Simulation summary

| Crystal | Space group | System | Method | Remark | Result | measured |
|---|---|---|---|---|---|---|
| InSnBi intermetallic | I4mm, no. 107 | - | MACE-MPA-0 (machine-learned potential) | doubtful: it relaxed to a cell whose proportions differ from the given one's by over 8% | formation energy per atom 0.0 eV per atom | - |
| C6H18SSi2 | C2/c, no. 15 | pressurized to 2 GPa | r2SCAN+D3(BJ) | - | cell volume per atom 8 Å³/atom | C6H18SSi2 (C2/c) at ambient pressure: volume 10.43 Å³/atom (100 K, diffraction) |
| ZnS | P63mc | at 5 GPa | r2SCAN meta-GGA | - | cell volume per atom 18 Å³/atom | ZnS (16-layer polytype, P63mc) at ambient pressure: volume 19.78 Å³/atom (diffraction) |
| Cr2TaNbC4 (chromium tantalum niobium carbide) | P2/m, no. 10 | - | DFT (PBEsol) | - | bulk modulus B 290 GPa | - |
| LiScPdGe (lithium scandium palladium germanide) | F-43m, no. 216 | - | mBEEF | - | theoretical energy band gap 0.6 eV | - |
| BaEu2Cu6Al3 intermetallic | C2/m, no. 12 | (010) plane strained biaxially by +3.6% | HSE06 hybrid DFT | - | magnetic moment per atom 1.3 μ_B/atom | - |
| Ti3S4Te2 | P-3m1, no. 164 | lattice fixed to that of Hf3S4Te2 | HSE06+D3(BJ) | - | theoretical energy band gap 0.0 eV | - |
| CsK3S2 (cesium potassium sulfide) | P-4m2, no. 115 | - | DFT (PBEsol) | - | effective mass of electrons 0.35 mₑ | - |
| Ba2IrPtSe6 (barium iridium platinum selenide) | Fm-3m, no. 225 | - | LAK | doubtful | density of states within about 0.2 eV of the Fermi energy 1.204 states/eV per atom | - |
| La4Te3 (lanthanum telluride) | R-3m, no. 166 | - | DFT (PBEsol) | - | cell volume per atom 34 Å³/atom | - |
| Au2ZnGeS4 | Pmn21 | - | DFT (PBEsol) | - | theoretical minimum direct band gap 0.760 eV | - |
| In4NAs3 | Pmm2, no. 25 | (001) plane strained biaxially by +0.75% | r2SCAN meta-GGA | - | cell length a 4.146 angstrom; b-axis length 8.389 angstrom; c 5.705 angstrom; crystal density 5.842 g/cm3; mean NN distance 2.417 angstrom; distance from indium to the closest atom in its first coordination shell 2.202 angstrom | - |
| Rb2CuAuCl2Br4 | I4/mmm, no. 139 | pressurized to 1 GPa | DFT (PBEsol) | - | theoretical minimum direct band gap 0.269 eV | - |
| Sc2RhCu intermetallic | Fm-3m, no. 225 | - | HSE06 hybrid DFT | - | bulk modulus B 117 GPa | - |
| Hf2TaVS8 (hafnium tantalum vanadium sulfide) | P3m1, no. 156 | lattice fixed to that of Hf2TaZrS8 | rVV10 | - | spin polarisation in the vicinity of the Fermi level 50.82 %; largest atomic spin magnetic moment 1.210 μB | - |
| Bi2SO5 | Cm, no. 8 | pressurized to 5 GPa | MACE-MPA-0 (machine-learned potential) | - | cell volume per atom 14 Å³/atom | - |
| Cu3In2Sb | Amm2 | - | vdW-DF-C09 | - | density of states within about 0.2 eV of the Fermi energy 0.336 states/eV per atom | - |
| Sn3Br4I2 | P-3m1, no. 164 | (0001) plane strained biaxially by +1% | r2SCAN+rVV10 | - | cell length a 4.429 angstrom; c 19.31 angstrom; crystal density 4.705 g/cm3; mean NN distance 3.046 angstrom; distance from bromine to the closest atom in its first coordination shell 3.001 angstrom; first-shell Br bond distance (max.) 3.011 angstrom | - |
| CN2OSe2 | P212121 | - | Hartree-Fock | - | threshold energy for strong absorption (10 per micrometer) 8.382 eV; reflectance R at λ = 589 nm 6.879 %; refractive index at 589 nm 1.711; imaginary refractive index (589 nm) 0.000; refractive index at 193 nm 1.902; imaginary refractive index (193 nm) 0.000 | - |
| K2GeI4 | I4/mmm, no. 139 | - | r2SCAN meta-GGA | - | cell volume per atom 43 Å³/atom | - |
| Au4CuBi4 | I-42m | - | HSEsol | - | theoretical energy band gap 0.0 eV | - |
| In2MoWN6 (indium molybdenum tungsten nitride) | R3, no. 146 | - | r2SCAN+rVV10 | - | threshold energy for strong absorption (10 per micrometer) 2.187 eV; reflectance R at λ = 589 nm 39.62 %; refractive index at 589 nm 4.382; imaginary refractive index (589 nm) 0.253; refractive index at 193 nm 2.141; imaginary refractive index (193 nm) 1.630 | - |
| FePb4S2Te3 | I4mm, no. 107 | - | PET-OMat-S (machine-learned potential) | - | formation energy per atom -0.2 eV per atom | - |
| lutetium disilicide | I41/amd, no. 141 | - | optB88-vdW | - | density of states within about 0.2 eV of the Fermi energy 0.335 states/eV per atom | - |
| LuCu2O4 | I41/a | -1% uniaxial strain along [001] | PBEsol+DMFT | - | largest screened d-shell local moment in the paramagnetic phase 0.328 μB; maximum short-time (τ = 0) d-shell moment 0.862 μB; QP mass enhancement 2.097 | - |
| LuScTe2 (lutetium scandium telluride) | P-3m1, no. 164 | - | DFT (PBEsol) | - | cell volume per atom 25 Å³/atom | - |
| calcium nitride chloride | R-3m, no. 166 | - | DFT (PBEsol) | - | total (electronic + ionic) dielectric constant 13 | - |
| PtNi4 | I4/m | +2.4% biaxial strain in the (001) plane | DFT (PBEsol) | - | lattice strain Δd/d0 of the (001) planes -3.147 % | - |
| Si7C5Ge2 | R3m, no. 160 | - | rVV10 | - | cell volume per atom 14 Å³/atom | - |
| Rb2NaFeH6 (rubidium sodium iron hydride) | P-3m1, no. 164 | - | SevenNet-0 (machine-learned potential) | - | formation energy per atom -0.2 eV per atom | - |
| MgLa2CoO6 | R-3 | +1.6% uniaxial strain along [0001] | SOGGA11 | - | cell volume per atom 12 Å³/atom | - |
| Ti3Co3NiPtAl2 | Cm | - | r2SCAN meta-GGA | - | cell length a 12.65 angstrom; b-axis length 4.195 angstrom; c 5.215 angstrom; crystal density 7.836 g/cm3; mean NN distance 2.530 angstrom; β (conventional cell) 105.8 degrees | - |